PbZrO3 [No. 99], (001)-plane biaxial strain: -1% by DFT (PBEsol) => calculated band gap 2.11 eV
AlB7N8 [Cm], at 1 GPa by PBE+D3(BJ) (remark: doubtful) => hole effective mass m_h* harmonically averaged over directions 1.063 mₑ
MgTiCo6C2 [P4/mmm], +2% uniaxial strain along [100], other dimensions held by r2SCAN meta-GGA (remark: doubtful: the average over energy may be far from the value at the Fermi level itself, and can even change the other way) => DOS near E_F (about ±0.2 eV) 0.451 states/eV per atom
rock-salt MgSe [No. 225] by HSE03 => calculated band gap 2.47 eV; vs expt.: MgSe (zinc blende, F-43m): band gap 4.05 eV (300 K)
LuGe2TaO6 [No. 123] by SevenNet-l3i5 (machine-learned potential) => formation energy from the elements -1.92 eV atom⁻¹
Hg2SeTe [No. 115], lattice fixed to that of Cd2SeTe by DFT (PBE) (remark: doubtful) => G_Hill 9.88 GPa, aggregate Young's modulus Y (VRH) 27.49 GPa, elastic stiffness coefficient c11 61.87 GPa, elastic stiffness coefficient c12 27.75 GPa, elastic stiffness coefficient c13 37.47 GPa, elastic stiffness coefficient c33 51.18 GPa
Al4PAs3 [Pmm2] by r2SCAN meta-GGA => V/N 22.2 Å³/atom
Ti7NiSi8 [No. 8] by DFT (PBEsol) => formation energy from the elements -0.72 eV atom⁻¹
MnCoPd3Ni3 [No. 115], (001)-plane biaxial strain: +0.5% by PET-OMat-S (machine-learned potential) => V/N 13.0 Å³/atom
Ti2GaSi [No. 194] by PET-OMAD-S (machine-learned potential) => formation energy from the elements -0.33 eV atom⁻¹
W4S3Se5 [No. 156], (0001)-plane biaxial strain: -3% by PBE+D3(BJ) => calculated band gap 0.77 eV
Li6ZnO4 [P42/nmc], +0.5% biaxial strain in the (001) plane by DFT (PBE) (remark: without LO-TO splitting) => highest Γ-point phonon frequency 665 cm^-1
KScSiO4 [No. 173] by DFT (PBEsol) => formation energy from the elements -2.94 eV atom⁻¹
GeBi2Te4 [No. 160] by rev-vdW-DF2 => unit-cell edge length a 4.354 Å, c lattice constant 41.66 Å, calculated density 7.289 g/cm³, mean nearest-neighbour distance 3.041 Å; vs expt.: GeBi2Te4 (hexagonal, R-3m): density 7.54 g/cm³ (experimental density)
SiGe5N8 [Pm], -3% biaxial strain in the (001) plane by DFT (PBEsol) => strain energy E_s 26.17 meV/atom, average of the two in-plane principal stresses (tension taken as positive) -11.79 GPa
Fe2CoPtNi4 [No. 47] by DFT (PBEsol) => net magnetization 1.28 μB/atom
CuGeSb2Te5 [No. 156] by rev-vdW-DF2 => V/N 28.2 Å³/atom
Ti4AlC2Bi [No. 187], lattice fixed to that of Ti4AlC2Sb by DFT (PBEsol) => DOS near E_F (about ±0.2 eV) 0.418 states/eV per atom
Mn2PBr [No. 8] by HSEsol => largest atomic spin magnetic moment 4.166 μ_B
LaNbO4 [No. 4] by DFT (PBE) (remark: doubtful: it includes the strain energy of another functional's geometry) => formation energy from the elements -3.19 eV atom⁻¹
Sc6GaTe2 [No. 189] by SevenNet-l3i5 (machine-learned potential) => formation energy from the elements -0.74 eV atom⁻¹
Mn3Pd [No. 25] by PET-OMat-S (machine-learned potential) => min. optical phonon freq. at Γ (imag. as negative) 108.9 cm^-1
TiC [No. 225], lattice fixed to that of HfC by DFT (PBE) => mean nearest-neighbour distance 2.326 Å, average nearest-neighbor distance at the 6-coordinate Ti site 2.326 Å
Cs2SnBrI5 [No. 107] by r²SCAN+D3(BJ)-ATM => formation energy from the elements -1.37 eV atom⁻¹
Pt2PdNiSi4 [No. 6], (100)-plane biaxial strain: -2% by MACE-MPA-0 (machine-learned potential) => strain energy E_s 9.168 meV/atom, average of the two in-plane principal stresses (tension taken as positive) -5.202 GPa
InSc2N3 [No. 71] by DFT (PBE) => V/N 12.1 Å³/atom
La2Ba2CuO6 [No. 139] by DFT (PBE) => V/N 17.5 Å³/atom
GaAlO3 [No. 161], +3% [0001] uniaxial strain by DFT (PBEsol) => V/N 9.3 Å³/atom
hexagonal CdTe by PBE0 => calculated band gap 2.04 eV; vs expt.: CdTe (hexagonal, P63mc): optical gap 1.41 eV (SILAR-grown polycrystalline film, 272 nm thick, grain size about 22 nm)
TiSnSi2O8 [Pmmm] by DFT (PBE) => hole effective mass m_h* harmonically averaged over directions 1.650 mₑ, G_Hill 117.2 GPa, aggregate Young's modulus Y (VRH) 297.0 GPa, highest phonon frequency at q = 0 for the cell used in the calculation 855.8 cm^-1, energy difference ΔE with respect to the Immm ordered configuration 6.331 meV/atom
WC-type NbN by AM05 (remark: doubtful) => c-axis Drude plasma frequency 1.428 eV; vs expt.: NbN (Fm-3m): plasma energy 10.6 eV (film, ellipsometry)
CaZnCl4, ultrathin sheet, in-plane strain: +0.75%, biaxial by PBE+D4 => strain energy E_s 0.485 meV/atom, avg. in-plane σ_2D (tension > 0) 0.309 N/m